With PET-OMat-S (machine-learned potential), we obtain for a neutral Ta-on-vanadium antisite defect (site 3 of 3) in tetragonal VTaC2 in #99 (vs. pure elements, 48 atoms/cell) a formation energy E_f of -0.37 eV.
With LDA, we obtain for trigonal Zr3VIn2C2 in #156 a DOS near EF (about ±0.2 eV) of 0.396 states/eV per atom.
With PBEsol, we obtain for a (11-20) slab of trigonal CdGeTeO6 in #149 (5.1-Å-thick slab) a conduction band minimum below the vacuum level of 6.17 eV.
With r²SCAN, we obtain for a neutral Ga-on-Cu antisite (site 2 of 2) in Cu2GaAlO4 in Pmma (32-atom cell) a calculated widest DOS gap near the Fermi level EF of 0.706 eV and a calculated energy gap between occupied and unoccupied states of 0.706 eV. Measurements on undoped CuAl0.5Ga0.5O2 (alloy, R-3m) find a band gap of 2.84 eV (optical absorption).
With r²SCAN, we obtain for an Au dopant on a Zn site in monoclinic RbLiZnO2 in #12 (1-in-6 replacement) a net magnetic moment of the simulation cell (spin only) of 1 Bohr magnetons and a max. atomic spin moment ms of 0.332 Bohr magnetons.
With r²SCAN, we obtain for a (10-10) slab of rhombohedral Ba2MgAu6Si in #166 (7.8-Å-thick slab) an avg. NN distance rNN of 2.693 Å, a film thickness (nucleus to nucleus) of 7.104 Å and a minimum atomic pair distance r_min of 2.415 Å.
Calculations on monoclinic ScTl2SbTe4 in #10 with HSE06 yield a calculated widest DOS gap near the Fermi level EF of 0.522 eV and a calculated energy gap between occupied and unoccupied states of 0.522 eV.
With PBEsol, we obtain for trigonal W3IrPtAl3 in #143 an enthalpy of formation of -0.13 eV/atom.
With r²SCAN, we obtain for tetragonal MnAlSi in #107 an a-axis lattice constant of 2.999 Å and a cell length c of 7.924 Å.
With r²SCAN+rVV10, we obtain for a neutral Ca-on-Ir antisite defect in orthorhombic CaMg4Ir in #51 (24 atoms per supercell) a DOS near EF (about ±0.4 eV) of 0.538 states/eV per atom.
With rVV10, we obtain for a sheet of Ta2Se in P4/nmm (3 layers) a DOS near EF (about ±0.2 eV) of 0.734 states/eV per atom.
Calculations on a (0 0 1) slab of monoclinic Pt2AuZn6 in #12 (15.7-Å-thick slab) with HSE06 (remark: doubtful) yield an electron work function of 3.86 eV.